r²SCAN+D3(BJ) predicts that rhombohedral InGaS3 [R3m] has a volume per atom of 20.5 Å³ per atom.

r²SCAN predicts that tetragonal Co3CuAl4 [P4/mmm] has a volume per atom of 11.6 Å³ per atom.

HSE06 gives monoclinic Zr4Ta4SiGe3 [Pm] a density of states N(E) averaged over approximately EF ± 0.4 eV of 0.405 states/eV per atom.

PET-MAD-S 1.6 (machine-learned potential) gives PtCu3 [Pm-3m] (-1% biaxial strain in the (110) plane) a strain energy Es of 2.453 meV/atom and an average in-plane stress (σxx + σyy)/2 (tensile > 0) of -3.179 GPa.

v2-sregTM gives alpha-Ta2C [P-3m1] ((10-10) plane strained biaxially by -4.5%, remaining dimensions unchanged) a density of states N(E) averaged over approximately EF ± 0.2 eV of 0.232 states/eV per atom.

PET-OMat-S (machine-learned potential) gives rhombohedral Sc4CoCu2Ga [R-3m] (under biaxial strain of -1.2% in the (10-10) plane) a volume per atom of 16.9 Å³ per atom.

PBEsol gives tetragonal Zr3Ru2Pt [P4/mmm] (under biaxial strain of +1% in the (001) plane) a density of states N(E) averaged over approximately EF ± 0.2 eV of 0.703 states/eV per atom and an average in-plane stress (σxx + σyy)/2 (tensile > 0) of 1.852 GPa.

r²SCAN predicts that tetragonal CoTe [I-4m2] has a volume per atom of 22.2 Å³ per atom.

r²SCAN predicts that trigonal Ca2Ni3CuSnSi [P3m1] has a bulk modulus B0 of 73 GPa.

HSE06 predicts that trigonal InScB2N4 [P3m1] has a ρ of 4.842 g cm⁻³, a mean nearest-neighbour distance of 1.732 angstrom, a lattice parameter along the a axis of 3.029 angstrom, a unit-cell edge length c of 10.25 angstrom and a ⟨d⟩ from the Sc site to its 4 NNs of 1.996 angstrom.

PBEsol gives monoclinic In2SnCl4 [C2/m] (remark: doubtful) a low-frequency dielectric constant of 33.0.

LDA predicts that monoclinic SrSbO3 [C2/m] has a conduction-band effective mass of 0.35 mₑ.

HSE06 predicts that tetragonal BaNi2Sb2 [I4/mmm] has a computed E_gap of 0.00 eV.

r²SCAN-L predicts that L10 FeNi [P4/mmm] (under uniaxial strain of -2.4% in the [001] direction) has a net spin moment of 1.65 μB per atom. Experiment gives unstrained Fe0.5Ni0.5 (alloy, Fm-3m) a saturation moment per atom of 1.65 μB (magnetisation).

r²SCAN predicts that trigonal InGa5P2Sb4 [P3m1] (at 2 GPa) has a computed E_gap of 0.00 eV.

PBEsol gives cubic ZrFeCoIn [F-43m] a bulk modulus B0 of 176 GPa.

PBEsol+SOC predicts that trigonal SrRuTeO6 [P312] has a highest spin moment of any atom of 1.421 μ_B and a max. abs. orbital moment on a single atom of 0.002 μ_B.

PBEsol gives cubic TiCr2 [Fd-3m] (under uniaxial strain of -1.2% in the [111] direction) a strain energy Es of 1.344 meV/atom and a tension-positive uniaxial stress of -2.680 GPa.

r²SCAN gives cubic SrB6 [Pm-3m] a ρ of 3.445 g cm⁻³, a mean nearest-neighbour distance of 1.901 angstrom, a lattice parameter along the a axis of 4.189 angstrom and a ⟨d⟩ from the Sr site to its 24 NNs of 3.082 angstrom. In the lab, it shows a density of 3.39 g/cm³ and a = 4.19 Å (cubic hexaboride).

PBEsol gives Hf6AlGaN2 [Amm2] (+1.6% uniaxial strain along [001], other dimensions held) a density of states N(E) averaged over approximately EF ± 0.2 eV of 0.472 states/eV per atom, a strain energy Es of 2.898 meV/atom and a tension-positive uniaxial stress of 3.603 GPa.

r²SCAN gives tetragonal Pd5Ag2Te [I4mm] a density of states N(E) averaged over approximately EF ± 0.2 eV of 0.400 states/eV per atom.

HSEsol gives anorpiment (As2S3) [P-1] (at 2 GPa) a computed smallest direct gap of 2.577 eV and a median optical transition energy E_med of 5.773 eV. As measured, As2S3 (phase not stated) at ambient pressure has a smallest direct gap of 2.8 eV (single crystal, absorption).

PBEsol predicts that hexagonal CoTiAl6 [P-6m2] has a computed E_gap of 0.00 eV.

PBEsol predicts that SnGe5Se12 [C2] (+1% uniaxial strain along [100]) has a volume per atom of 29.5 Å³ per atom.